rhombohedral Mg₃Pd₂In₂ (space group R-3m); r2SCAN meta-GGA; plasma energy 6.28 eV; r.m.s. Fermi speed 10.6 ×10⁵ m/s; ρ_0 × λ 13.8 ×10⁻¹⁶ Ω m²; minimum plasma frequency 3.54 eV; maximum plasma energy ħω_p 7.27 eV; best-axis ρλ 10.6 ×10⁻¹⁶ Ω m²
hexagonal YSnO₂N (space group P6₃cm); r2SCAN meta-GGA; electron effective mass m* 0.37 mₑ
trigonal MnCo₂ (space group P-3m1); r2SCAN with spin–orbit coupling; magnetic anisotropy energy density 1.85 MJ/m³; magnetic anisotropy energy (MAE) 0.14 meV per magnetic atom; anisotropy field B_a 2.0 T; hardness parameter κ 0.64; theoretical (BH)_max 1117 kJ/m³; spin magnetisation 2.37 T
NaIn2PuBr6 (space group R3); r2SCAN+rVV10; ΔE_f -1.39 eV per atom
orthorhombic distrontium divanadate (Sr₂V₂O₇) (space group Cmc2₁); HSE06 hybrid DFT; calculated minimum vertical gap between the valence and conduction bands 3.51 eV; calculated fundamental gap including spin–orbit effects 2.81 eV [experiment: Sr2V2O7 (P-1): band gap 2.97 eV (powder, UV-visible absorption edge)]
tetragonal Ag₄Se (space group I4/m); r2SCAN meta-GGA; DOS at the Fermi level 0.13 per eV per atom
La6IrAg2 (space group P21/c); r2SCAN meta-GGA; ΔE_f -0.32 eV per atom
CsAtO3 (space group R3m); r2SCAN shifted to the HSE06 gap; lowest photon energy with direct absorption coefficient α_dir ≥ 1 μm⁻¹ 3.24 eV; calculated absorption edge offset above E_g 0.01 eV; lowest photon energy with direct absorption coefficient α_dir ≥ 10 μm⁻¹ 3.80 eV; α at 589 nm (direct transitions only) 0.00 per μm; ideal PCE at 0.5 μm absorber thickness (direct transitions only) 2.6 %
orthorhombic Ca₆Mg₅Ag (space group Cmmm); r2SCAN meta-GGA; volume-normalized absorption cross section of a small nanosphere in water (400–700 nm) 38 μm²/μm³; volume-normalized absorption cross section of a small nanosphere in water (700–1350 nm) 6.9 μm²/μm³
Co2Al3 (space group I4/mmm); r2SCAN meta-GGA; shear modulus 101 GPa; Young's modulus (Y) 250 GPa; Poisson coefficient 0.24; theoretical density 5.42 g/cm^3; B 161 GPa; universal anisotropy index A^U 0.50
monoclinic platinous nitrate (Pt(NO₃)₂) (space group P2₁/c); r2SCAN with spin–orbit coupling; spin splitting of the valence band 0.00 meV; valence-band spin-splitting strength α_v 0.00 eV Å; conduction-band spin splitting Δ_c 0.00 meV; spin-splitting parameter α of the conduction band 0.00 eV Å
cubic ZrOSe (space group P2₁3); r2SCAN meta-GGA; calculated minimum vertical gap between the valence and conduction bands 2.97 eV
orthorhombic Ni₂Ir (space group Immm); r2SCAN meta-GGA (remark: metallic, and in good metals electrons carry most of the heat); bulk/shear modulus ratio 2.13; v_l 5.35 km s⁻¹; transverse elastic wave velocity v_t 2.88 km s⁻¹; average acoustic velocity 3.21 km s⁻¹; Debye temperature T_D 418 K; minimum phonon thermal conductivity 1.2 W/m-K
monoclinic NaCeP₂Se₆ (space group P2₁/c); r2SCAN+rVV10 shifted to the HSE06 gap; n_∞ 2.40; optical dielectric constant 5.78; refractive index n (λ = 589 nm) 2.51; Δn(λ → ∞) 0.102; optical anisotropy Δn (589 nm) 0.112; Abbe number V_d 18
TiNb3 (space group P4/mmm); r2SCAN meta-GGA; energy width ΔE of the hyperbolic window 0.00 eV; mean interband ε″ (800–2500 nm) 44
TlCaHfF7 (space group Cmcm); r2SCAN meta-GGA; ΔE_f -3.74 eV per atom